Calculated properties

* Ba6MgIn (I4/mmm): DFT-r2SCAN elastic constant C66 5.0 GPa
* C14H8Cu2N6O (C2/c): r²SCAN+rVV10 shifted to the HSE06 gap direct-transition absorption onset at α = 10 × 10⁴ cm⁻¹ 3.62 eV
* Cs3TlNp2Se6 (C2/m): r²SCAN+rVV10 shifted to the HSE06 gap direct-transition absorption onset at α = 10 × 10⁴ cm⁻¹ 2.77 eV
* Rh3IrZn (C2/m): DFT-r2SCAN main component Vzz of the EFG tensor at Ir -5.84 ×10²¹ V/m², ηQ(Ir) 0.54, modulus of the iridium nuclear quadrupole coupling e²Qq/h 115 MHz, Ir NQR frequency ν_NQR (highest line) 60.4 MHz
* Ba2NiIrIn4 (Amm2): DFT-r2SCAN main component Vzz of the EFG tensor at Ir 20.6 ×10²¹ V/m², ηQ(Ir) 0.03
* Sr2AuN (Cmcm), point defect V_Sr^0, 4c site (0, 0.29, 0.25), under Sr-rich conditions: DFT-r2SCAN (remark: ends as Au on Sr's site beside a vacancy of Au) formation energy E_f 2.85 eV
* Sc2(CN2)3 (R-3c), point defect Hf_Sc, in equilibrium with the competing phases the host would decompose into: r²SCAN with HSE06 band edges (remark: further charges may be stable) defect formation energy with EF halfway between the VBM and CBM 0.47 eV
* B11 TiAg (P4/nmm): PBE0 formation energy from the elements -0.04 eV atom⁻¹; vs experiment: formation enthalpy -3.199 kJ/mol (powder, direct synthesis calorimetry)
* epsilon-Ag2V4O11 (C2/m), interstitial V: r²SCAN with HSE06 band edges (remark: further charges may be stable) E_CBM - E(5+/4+) 0.58 eV, E_CBM - E(4+/3+) 0.35 eV
* MnNi9Ga2 (P4/mmm): r²SCAN + spin-orbit coupling magnetocrystalline anisotropy energy per unit volume -0.11 MJ/m³, magnetocrystalline anisotropy energy -0.016 meV per magnetic atom
* La2IrPd3As4 (P-4m2): DFT-r2SCAN main component Vzz of the EFG tensor at Ir -13.7 ×10²¹ V/m², ηQ(Ir) 0.00
* 2H-MoSe2: HSE06 + spin-orbit coupling intrinsic electron or hole concentration at 600 K 1.9e+14 cm⁻³
* tetragonal tantalum phosphide (001) on top of tetragonal platinum(II) sulfide (101): r²SCAN+rVV10 interface dipole (ID) -0.64 eV
* VNiRhPt (I-4m2): DFT-r2SCAN Néel temperature 142 K, mean-field transition temperature TMF 159 K, Curie–Weiss temperature 106 K
* EuCu4P3 (P4/mmm): r²SCAN+U Curie–Weiss temperature 37 K
* K2AmTeO6 (Fm-3m): DFT-r2SCAN n(K 3p) per atom summed over filled states 6.0, occupied K 3p band center relative to the valence band maximum -11.88 eV, n(Am 6d) per atom summed over filled states 1.5, occupied Am 6d band center relative to the valence band maximum -3.43 eV, n(Am 5f) per atom summed over filled states 5.9, occupied Am 5f band center relative to the valence band maximum -1.28 eV
* Y2CoAuAl4 (Amm2): DFT-r2SCAN modulus of the gold nuclear quadrupole coupling e²Qq/h 204 MHz, Au NQR frequency ν_NQR (highest line) 104 MHz
* K3Ir(CN)6 (Pbcn): DFT-r2SCAN main component Vzz of the EFG tensor at Ir -2.67 ×10²¹ V/m², ηQ(Ir) 0.17, modulus of the iridium nuclear quadrupole coupling e²Qq/h 52.6 MHz, Ir NQR frequency ν_NQR (highest line) 26.4 MHz
* Sr3Fe2CmO8 (Amm2): r²SCAN+U shifted to the HSE06 gap refractive index at a wavelength of 589 nm 1.51
* Cr2FeC2 (Cmcm): r²SCAN + spin-orbit coupling chromium orbital moment m_orb for S ∥ a -0.001 Bohr magnetons, iron orbital moment m_orb for S ∥ a 0.041 Bohr magnetons, orbital magnetic moment of chromium with spins along the b axis -0.003 Bohr magnetons, orbital magnetic moment of iron with spins along the b axis 0.041 Bohr magnetons
* LiGdRhSb (F-43m): r²SCAN + spin-orbit coupling magnetocrystalline anisotropy energy per unit volume -0.56 MJ/m³, magnetocrystalline anisotropy energy -0.26 meV per magnetic atom
* Sr2Bi2O7 (Imma), Bi on Sr's site, site 4a at 0 0 0: r²SCAN with HSE06 band edges E(+/0) - E_VBM 1.66 eV
* CuAlSnSe4 (I-4): GW (G0W0 from r²SCAN) calculated direct gap Eg^dir 1.71 eV, calculated band gap including spin-orbit coupling 1.67 eV, calculated direct gap Eg,dir with spin-orbit coupling included 1.67 eV; vs experiment: CuAlSnSe4 (tetragonal): band gap 1.9 eV
* Si2Te (Cmcm), electrons as charge carriers: r²SCAN + spin-orbit coupling (remark: The undoped crystal's own electrons and holes change the coefficient by 10 μV/K or more up to 10²⁰ per cm³ at 300 K, up to 10²⁰ at 600 K and up to 10²¹ at 900 K, and the second set's often at heavier doping and lower temperature too. Those values, of which some even have their sign reversed, hang on the overlap, and on giving electrons and holes the same relaxation time. r2SCAN can close a real gap. HSE06 gives these bands a gap of 0.05 eV) absolute Seebeck coefficient S(T = 300 K) at doping level N = 1e+19 cm⁻³ 9 uV/K
* TlSbP2S6 (P21): r²SCAN + spin-orbit coupling S (undoped, τ ∝ 1/DOS, 900 K) -330 uV/K
* a-Al2O3 on top of AlGaAs2: DFT-r2SCAN (remark: a learned potential made the glass; this method failed its lab check) ρ (insulator) 3.015 g/cm^3, electronic contribution to the insulator's dielectric constant 2.713
* 6H-ZnSe: DFT-r2SCAN Raman scattering efficiency of the most intense mode 8.0 ×10⁻⁹ per cm per sr, total Raman efficiency S_tot 26 ×10⁻⁹ per cm per sr
* NpAs (Fm-3m): DFT-r2SCAN DOS(EF) 0.13 per eV per atom, band value of the electronic specific heat coefficient 0.62 mJ/(mol K²)
* ScMn4Al8 (I4/mmm): r²SCAN + spin-orbit coupling magnetocrystalline anisotropy energy per unit volume -0.095 MJ/m³, magnetocrystalline anisotropy energy -0.029 meV per magnetic atom
* Fe2CoAlC (P4/mmm): r²SCAN + spin-orbit coupling magnetocrystalline anisotropy energy per unit volume 0.66 MJ/m³, magnetocrystalline anisotropy energy 0.074 meV per magnetic atom
* C30H32N2O2S2Si2 (P-1): r²SCAN+rVV10 shifted to the HSE06 gap η_max of an ideal 0.5 μm thick solar cell (direct transitions only) 11.3 %
* CuZnAuF6 (C2/c): DFT-r2SCAN main component Vzz of the EFG tensor at Au -21.6 ×10²¹ V/m², ηQ(Au) 0.40, modulus of the gold nuclear quadrupole coupling e²Qq/h 286 MHz, Au NQR frequency ν_NQR (highest line) 147 MHz